Compound  Symmetry  Case  Functional  Remark  Volume [Å³ per atom]  measured
Ag2Ga2TeSe3  C2  -  HISS  -  26.1  -
Y2BiO2  I4/mmm  +1.5% uniaxial strain along [100]  DFT-r2SCAN  doubtful: the k-mesh, or the interpolation on it, may be too coarse  20.3  -
HfRuSn  F-43m  -  HISS+SOC  -  20.7  -
MgTa2O6  P42/mnm  -3% biaxial strain in the (001) plane  DFT-r2SCAN  -  10.9  unstrained MgTa2O6 (P42/mnm): volume = 11.38 Å³/atom (diffraction)
trigonal Hg2ZnSe3  P3m1, No. 156  -  CHGNet 0.3.0 (machine-learned potential)  -  28.2  -
rhombohedral Al7P2As3Sb2  R3m, No. 160  -  HISS  -  23.7  -
trigonal BaLaPd2P2  P-3m1, No. 164  -  HSEsol+SOC  -  22.0  -
hexagonal Sc3PtGa5  P-62m, No. 189  -  DFT-r2SCAN  -  17.4  -